[DFT (r2SCAN)] Ag2Ga2MgY2 (P-1, triclinic), C2/m configuration: volume per atom = 21.2 A^3/atom
[hybrid DFT (HSE06)] Al3InN2P2 (P3m1, trigonal), at the lattice parameters of GaAl3N2P2: computed bandgap = 0.51 eV
[DFT (r2SCAN)] Cu2Ga2SeTe3 (Cm, monoclinic): relative energy vs. C2 ordering = 28.86 meV/atom
[DFT (PBEsol)] Ag4Ge3Sr (P4/mmm, tetragonal): compression modulus = 78 GPa
[DFT (r2SCAN)] GeNb2P7Ta2 (P1, triclinic): electronic density of states near the Fermi level (within about 0.4 eV) = 0.308 states/eV per atom
[HSEsol] fluorite-type lanthanum dihydride (Fm-3m, cubic): compression modulus = 69 GPa; vs measured: bulk modulus = 66.7 GPa (at room temperature, by high-pressure x-ray diffraction)
[PET-OMat-S (machine-learned potential)] Ag3F7Mn (Cm, monoclinic): compression modulus = 29 GPa
[DFT-LDA] Ba2Sb2Sr (P-3m1, trigonal): formation enthalpy = -1.03 eV atom⁻¹
[RS-DDH+SOC] C6H12Te2 (P-1, triclinic): computed bandgap = 2.65 eV
[N12] Y2Pt3PdSn2 (P3m1), on the lattice of Y2Pt3PdGa2: electronic density of states near the Fermi level (within about 0.2 eV) = 0.420 states/eV per atom
[SevenNet-l3i5 (machine-learned potential)] paraelectric lithium metaniobate (R-3c, rhombohedral): compression modulus = 142 GPa; vs measured: LiNbO3 (R3c): bulk modulus = 112 GPa
[DFT (PBEsol)] AsCu3S4 (P-43m, cubic): electronic density of states near the Fermi level (within about 0.2 eV) = 0.308 states/eV per atom